With HSE06, we obtain for chalcopyrite zinc germanium arsenide (uniaxial [100] strain of -1%) (remark: without LO-TO splitting) a highest zone-center phonon of 280 cm⁻¹. Measurements on unstrained ZnGeAs2 (I-42d) find a highest zone-centre phonon of 276 cm⁻¹ (room-temperature micro-Raman).
With LDA, we obtain for half-Heusler GaPtTa a hole mass (harmonic mean over directions) of 0.233 m_e, a shear modulus (Hill average) of 78.42 GPa, a Young's modulus (Hill average) of 208.6 GPa, an elastic constant C11 of 275.1 GPa and an elastic constant C12 of 169.6 GPa.
With PBEsol, we obtain for trigonal silver aluminum sulfide (space group P3m1, trigonal) (+1.5% (0001) biaxial strain) a static dielectric constant of 20.9.
With DD-RSH-CAM, we obtain for GeSc2Te4 (space group R-3m) a calculated smallest direct gap of 1.474 eV.
Calculations on tetragonal InB₄PSb₄ (space group I-4, tetragonal) with PBEsol yield a volume of 18.7 Å³ per atom.
With PBEsol, we obtain for L12 Ni₃V a magnetic moment of 0.26 μB per atom.
With MACE-MPA-0 (machine-learned potential), we obtain for rhombohedral gadolinium orthogallate (space group R-3c, rhombohedral) (at the lattice parameters of GdAlO₃) a lowest optical phonon at the zone centre (negative if imaginary) of -58.29 cm⁻¹.
With r2SCAN, we obtain for cubic Rh₃W (space group Pm-3m, cubic) a formation energy of -0.23 eV per atom.